How well do first-principles methods describe UPSe (P4/nmm)?

### Volume
| source | value | notes |
|---|---|---|
| PBEsol+U | 21.21 Å³/atom | calculated |
| DFT-LDA | 19.27 Å³/atom | calculated |
| BEEF-vdW | 21.62 Å³/atom | calculated |
| r2SCAN+rVV10 | 21.44 Å³/atom | calculated |
| PET-OMat-S (machine-learned potential) | 20.7 Å³/atom | calculated |
| DFT (PBE) | 20.93 Å³/atom | calculated |
| HSE06 hybrid DFT | 21.25 Å³/atom | calculated |
| r2SCAN meta-GGA | 21.77 Å³/atom | calculated |
| rVV10 | 21.95 Å³/atom | calculated |
| SevenNet-l3i5 (machine-learned potential) | 20.81 Å³/atom | calculated |
| DFT (PBEsol) | 19.7 Å³/atom | calculated |
| MACE-MPA-0 (machine-learned potential) | 20.19 Å³/atom | calculated |
| measured | 21.30 Å³/atom | diffraction |

### Lattice constant a
| source | value | notes |
|---|---|---|
| DFT (PBEsol) | 3.824 Å | calculated |
| measured | 3.951 Å | X-ray powder diffraction |

### Lattice constant c
| source | value | notes |
|---|---|---|
| DFT (PBEsol) | 8.09 Å | calculated |
| measured | 8.185 Å | X-ray powder diffraction |